Simulation summary

trigonal Hf$_3$Ta$_3$C$_4$ (space group #164), at a pressure of 5 GPa | LAK | cell volume per atom: 14.1 Å³/atom
TaMo6 (space group Fmmm), +3% uniaxial strain along [010] | EAM (force field) | cell volume per atom: 16.1 Å³/atom
rhombohedral Na$_6$PBi (space group #166) | SevenNet-0 (machine-learned potential) | cell volume per atom: 25.3 Å³/atom
wurtzite GaP (space group P63mc) | GFN1-xTB (tight binding) | cell volume per atom: 22.5 Å³/atom [experiment: GaP (F-43m): volume = 20.24 Å³/atom (diffraction)]
monoclinic SnGe$_7$Si$_4$ (space group #8), ε$_{biax}$ = -1.5% in the (010) plane | GGA-PBE | cell volume per atom: 23.0 Å³/atom
tetragonal Hf$_2$IrNi (space group #123) | GGA-PBEsol | cell volume per atom: 16.2 Å³/atom
rhombohedral In$_2$GaAlSe$_6$ (space group #146), +0.75% uniaxial deformation along [0001] | SevenNet-l3i5 (machine-learned potential) | cell volume per atom: 24.3 Å³/atom
tetragonal HfTiC$_2$ (space group #123) | GGA-PBE | cell volume per atom: 11.3 Å³/atom
trigonal PbSi$_3$C$_3$Sn (space group #156) | rev-vdW-DF2 | cell volume per atom: 15.3 Å³/atom
zinc-blende HgO | PBE+D4 | cell volume per atom: 18.4 Å³/atom [experiment: HgO (Imm2): volume = 16.13 Å³/atom (diffraction)]
antifluorite Mg$_2$Ge, at a pressure of 1 GPa | r²SCAN | cell volume per atom: 21.0 Å³/atom
hexagonal AlCu (space group #187) | LDA | cell volume per atom: 12.9 Å³/atom [experiment: AlCu (C2/m): volume = 14.03 Å³/atom (diffraction)]
KTaO3 (space group Pm-3m), +2.4% biaxial strain in the (111) plane | GGA-PBE | cell volume per atom: 13.4 Å³/atom [experiment: unstrained KTaO3 (Pm-3m): volume = 12.69 Å³/atom (298 K, diffraction)]
monoclinic Si$_5$GeP$_8$ (space group #9) | LDA | cell volume per atom: 19.7 Å³/atom
tetragonal In$_4$Cl$_3$Br (space group #123), at a pressure of 3 GPa | GGA-PBEsol | cell volume per atom: 24.6 Å³/atom
PtPdSi2 (space group Pmc21), -1% biaxial strain in the (001) plane | GGA-PBE | cell volume per atom: 15.1 Å³/atom
tetragonal ZrO$_2$ (space group #137) | LDA | cell volume per atom: 10.8 Å³/atom [experiment: volume = 11.16 Å³/atom (diffraction)]
HfTi3O8 (space group C222), -1.5% biaxial strain in the (100) plane | CHGNet 0.3.0 (machine-learned potential) | cell volume per atom: 12.2 Å³/atom
Hf3TaC4 (space group P4/mmm) | GGA-PBEsol | cell volume per atom: 11.9 Å³/atom
rhombohedral GaAlO$_3$ (space group #155) | r²SCAN | cell volume per atom: 9.1 Å³/atom
merenskyite (PdTe$_2$), ε$_{biax}$ = -1% in the (0001) plane | r²SCAN | cell volume per atom: 24.9 Å³/atom [experiment: unstrained PdTe2 (P-3m1): volume = 23.90 Å³/atom (113 K, diffraction)]
Zr2TaNbN4 (space group Pmm2), +1% biaxial strain in the (001) plane | r²SCAN | cell volume per atom: 11.5 Å³/atom
trigonal NbSnS$_2$Se$_2$ (space group #156) | rev-vdW-DF2 | cell volume per atom: 22.0 Å³/atom
hexagonal BaReO$_3$ (space group #194) | GGA-PBE | cell volume per atom: 15.4 Å³/atom
hexagonal Si$_3$As$_4$ (space group #176) | PET-OMat-S (machine-learned potential) | cell volume per atom: 25.5 Å³/atom
4H-Ge (space group P63/mmc), +3% biaxial strain in the (0001) plane | Tersoff (force field) | cell volume per atom: 23.8 Å³/atom [experiment: unstrained Ge (Fd-3m): volume = 22.64 Å³/atom (298 K, diffraction)]
Nb$_2$CSn MAX phase (space group #194) | LDA | cell volume per atom: 15.3 Å³/atom
β-Li3PO4 (space group Pmn21) | GGA-PBEsol | cell volume per atom: 9.6 Å³/atom [experiment: volume = 9.72 Å³/atom (diffraction)]
rhombohedral Co$_3$PtSi$_4$ (space group #146), at a pressure of 4 GPa | PET-MAD-S 1.6 (machine-learned potential) | cell volume per atom: 11.3 Å³/atom
triclinic Ge$_3$Se$_2$S$_4$ (space group #2) | PET-OMAD-S+D3(BJ) (machine-learned potential) | cell volume per atom: 19.1 Å³/atom
rock-salt CdS | PBE+D3 | cell volume per atom: 20.1 Å³/atom [experiment: CdS (F-43m): volume = 24.81 Å³/atom (diffraction)]
tetragonal ZnSn (space group #119) | optB88-vdW | cell volume per atom: 23.4 Å³/atom